Computed values

r2SCAN+D3(BJ) gives Sc4Zn3CdSn4 (space group Imm2) an average volume per atom of 20.0 A^3/atom.
DFT-LDA predicts that YSc2In3Se6 (space group C2/m) has an average volume per atom of 24.4 A^3/atom.
r2SCAN-L predicts that GaBNP (space group P3m1) has an average volume per atom of 11.9 A^3/atom.
r2SCAN meta-GGA predicts that Ta3W2Cu (space group P4/mmm) has an average volume per atom of 16.2 A^3/atom.
r2SCAN meta-GGA predicts that Ga3PSb2 (space group I-4m2) (at 1 GPa) has an average volume per atom of 25.4 A^3/atom.
r2SCAN meta-GGA predicts that Hf2MoPd (space group P4/mmm) has an average volume per atom of 18.1 A^3/atom.
HISS predicts that MnGaAl2 (space group I4/mmm) (remark: doubtful) has an average volume per atom of 16.1 A^3/atom.
HISS gives TiCu2 (space group P6/mmm) an average volume per atom of 13.2 A^3/atom.
revPBE0 predicts that BeHgZnTe3 (space group Imm2) has an average volume per atom of 29.1 A^3/atom.
GGA-PBEsol gives Zn7Sn3 (space group C2/m) an average volume per atom of 18.6 A^3/atom.
r2SCAN meta-GGA gives CoAg3C6As6 (space group P-31m) an average volume per atom of 23.9 A^3/atom.
r2SCAN meta-GGA predicts that Ge5C3 (space group Cm) (+1% biaxial strain in the (001) plane) has an average volume per atom of 14.6 A^3/atom.
HSEsol gives Ti3Fe2Pd (space group P4/mmm) an average volume per atom of 13.2 A^3/atom.
r2SCAN+SOC predicts that HfTiMoCu (space group P4mm) has an average volume per atom of 16.3 A^3/atom.
HSE06 hybrid DFT predicts that ordered AlP0.625Sb0.375 (space group Pm) has an average volume per atom of 23.5 A^3/atom.
r2SCAN-L predicts that Rh2GaB2 (space group I4/mmm) has an average volume per atom of 11.2 A^3/atom.
GGA-PBEsol predicts that Mg4Bi2O (space group I4/mmm) has an average volume per atom of 20.2 A^3/atom.
optB88-vdW gives YZrSb2 (space group R-3m) an average volume per atom of 27.5 A^3/atom.
BEEF-vdW predicts that AsNO (space group I212121) has an average volume per atom of 15.5 A^3/atom.
r2SCAN meta-GGA predicts that SrInAlSe4 (space group P4/nbm) has an average volume per atom of 29.0 A^3/atom.
PET-OMAD-S (machine-learned potential) predicts that rubidium tellurite (space group P321) (+0.75% biaxial strain in the (0001) plane) has an average volume per atom of 23.3 A^3/atom. In the lab, unstrained Rb2TeO3 (C2/m) shows a volume of 22.73 Å³/atom (diffraction).
r2SCAN meta-GGA gives Mg4CdSSe4 (space group Imm2) an average volume per atom of 26.0 A^3/atom.
GGA-PBEsol predicts that CoPt3Al4 (space group R3) has an average volume per atom of 13.8 A^3/atom.
GGA-PBEsol predicts that B19 VPt has an average volume per atom of 13.8 A^3/atom. In the lab, VPt (P4/mmm) shows a volume of 14.08 Å³/atom (diffraction).